Simulation summary

We ran MACE-MPA-0 (machine-learned potential) on NdIr3B2 (No. 191) (uniaxial strain ∥ [11-20]: -1.2%) and found that its volume is 13.8 A^3/atom. We ran PET-OMAD-S (machine-learned potential) on copper(I) tetrathiophosphate (No. 6) (-1.6% biaxial strain parallel to (001)) and found that its volume is 16.8 A^3/atom. As measured, unstrained Cu3PS4 (Pmn21) has a volume of 17.52 Å³/atom (diffraction).